Task: estimate the RPBE result for rock-salt LuS.
Answer: unit-cell edge length a 5.4362 Å
Experimentally, LuS (Fm-3m) has a = 5.348 Å (diffraction).

Q: What does DFT (PBEsol) give for rutile TiO2 with 1 Mg for Ti and 1 O vacancy in 8 formula units (lowest arrangement found, (101) film clamped to the lattice of IrO2, space group P1, the ideal rutile cell's axes) (remark: not checked against measurements; for one orientation of the dopants)?
A: The lattice parameter along the a axis is 4.640 Å, the cell parameter along the b axis is 4.473 Å, the c-axis length is 2.989 Å, the volume per f.u. is 31.00 Å3 and the maximum lattice angle deviation from 90° is 1.5 deg.

Q: What does DFT-LDA give for perovskite CaTiO₃ with 1 Ca replaced by La and 1 Ti by Ga in a supercell of 8 formula units (one quasi-random cell, stress-free, space group P1, pseudocubic axes a ≤ b ≤ c) (remark: not checked against measurements)?
A: The lattice parameter along the a axis is 3.773 Å, the cell parameter along the b axis is 3.785 Å, the c-axis length is 3.786 Å, the volume per f.u. is 54.06 Å3, the mean angle subtended at a shared anion by adjacent octahedral cations is 153.9 deg and the maximum lattice angle deviation from 90° is 1.0 deg.

Q: What does DFT (r2SCAN) give for AuCu3-type Ga₃Sc?
A: The unit-cell edge length a is 4.0733 Å.
As measured, it has a = 4.095 Å (AuCu3 type).

Q: What does DFT (PBEsol) give for wurtzite AlN co-doped with Zn (12.5% of cation sites) and Hf (12.5% of cation sites) (stress-free, one quasi-random Al36Zn6Hf6N48 cell) (remark: not checked against measurements)?
A: The cell parameter a is 3.199 Å and the unit-cell parameter c is 5.019 Å.

Q: What does DFT-LDA give for wurtzite AlN with 33.3% La on the cation sublattice ((0001) film at -3% biaxial strain, one quasi-random Al32La16N48 cell) (remark: not checked against measurements)?
A: The cell parameter a is 3.247 Å and the unit-cell parameter c is 5.490 Å.

Task: estimate the DFT (PBEsol) result for perovskite SrTiO₃ with 3 Ti replaced by Sn in a supercell of 8 formula units (one quasi-random cell, stress-free, space group P1, pseudocubic axes a ≤ b ≤ c) (remark: not checked against measurements).
Answer: lattice parameter along the a axis 3.939 Å, cell parameter along the b axis 3.940 Å, c-axis length 3.968 Å, volume per f.u. 61.59 Å3, mean angle subtended at a shared anion by adjacent octahedral cations 165.0 deg and maximum lattice angle deviation from 90° 0.2 deg

Task: estimate the DFT (r2SCAN) result for wurtzite AlN with In on 4.17% of the cation sites and Y on 4.17% of the cation sites (stress-free, one quasi-random Al44In2Y2N48 cell) (remark: not checked against measurements).
Answer: cell parameter a 3.156 Å and unit-cell parameter c 5.037 Å